DFT results

Pt2AuCu in P4mm by PET-OMAD-S (machine-learned potential) → ΔEf -0.04 eV per atom
ordered Ga0.5Al0.5Sb in I-42d, no. 122 by HSE06 (remark: doubtful: it includes the strain energy of another functional's geometry) → ΔEf -0.26 eV per atom
cadmium titanium oxide in Cmc2_1, no. 36 by MACE-MPA-0 (machine-learned potential) → ΔEf -2.30 eV per atom; vs experiment: CdTiO3 (R-3): formation enthalpy -1231 kJ/mol (298 K, Barin's thermochemical tables)
V5Ir in Cmmm by optB86b-vdW → ΔEf -0.31 eV per atom
PtPdAl2 in Fm-3m, no. 225 by PBEsol → ΔEf -0.95 eV per atom
MgZnHf4In6 in C2/m, no. 12 by SevenNet-0 (machine-learned potential) → ΔEf -0.13 eV per atom
BaAuInGe2 in I4mm, no. 107 by r²SCAN+SOC → ΔEf -0.50 eV per atom
In3Ga2P2Sb3 in R3m, no. 160 by SevenNet-l3i5 (machine-learned potential) → ΔEf -0.11 eV per atom
Ba2Cu3S5 in Cmmm, no. 65 by r2SCAN → ΔEf -1.06 eV per atom
Sr2SiAl7 in P-4m2, no. 115 by HSE06 (remark: doubtful: it includes the strain energy of another functional's geometry) → ΔEf -0.21 eV per atom
ZrNb5N6 in R32 by SevenNet-l3i5 (machine-learned potential) → ΔEf -1.16 eV per atom
Hf3TaCN3 in Pm-3m, no. 221 by SevenNet-l3i5 (machine-learned potential) → ΔEf -1.42 eV per atom
GaSn3C3N in Pm, no. 6 by LDA (remark: doubtful: it includes the strain energy of another functional's geometry) → ΔEf 0.47 eV per atom
Ta5Ru in C2/m, no. 12 by r²SCAN+D3(BJ)+SOC → ΔEf -0.23 eV per atom
BaKAuF6 in C2, no. 5 by r²SCAN+D3(BJ) → ΔEf -2.54 eV per atom
Sc4PdAg3 in P4/mmm, no. 123 by PBEsol → ΔEf -0.45 eV per atom
LaZnSi in I-4m2, no. 119 by vdW-DF2 → ΔEf -0.54 eV per atom
CaH2 in Fm-3m by TPSS → ΔEf -0.62 eV per atom; vs experiment: CaH2 (Pnma): formation enthalpy -186.2 kJ/mol (298 K)
K2NbAsO6 in Fm-3m, no. 225 by LDA (remark: doubtful: it includes the strain energy of another functional's geometry) → ΔEf -2.30 eV per atom
AgCu4Sn in F-43m, no. 216 by LDA → ΔEf 0.02 eV per atom
TaFeIr2 in I-4m2, no. 119 by MS-B86bl (remark: not the ground state) → ΔEf -0.39 eV per atom
RuB in P63/mmc by r2SCAN → ΔEf -0.29 eV per atom
CoNiAgCu in Pmm2 by r²SCAN+rVV10 → ΔEf 0.27 eV per atom
CdSiN2 in R-3m, no. 166 by HSE06 (remark: doubtful: it includes the strain energy of another functional's geometry) → ΔEf 0.52 eV per atom
Ba2TaSnO6 in Fm-3m by HSE06 → ΔEf -2.56 eV per atom
ZnGePAs in R3m by LDA (remark: doubtful: it includes the strain energy of another functional's geometry) → ΔEf -0.13 eV per atom
LiCu2PSe4 in I-42m, no. 121 by r2SCAN → ΔEf -0.44 eV per atom
MgScPt in I4mm, no. 107 by PBEsol → ΔEf -0.76 eV per atom
PbGeP2 in I-42d, no. 122 by SCAN (remark: doubtful: it includes the strain energy of another functional's geometry) → ΔEf 0.13 eV per atom
Co2Si3 in P-3m1, no. 164 by PET-OMat-S (machine-learned potential) → ΔEf -0.46 eV per atom
Mg2In in Pmmn, no. 59 by PBEsol → ΔEf -0.10 eV per atom
Ac3LuO6 in Cm, no. 8 by HSE06 → ΔEf -3.41 eV per atom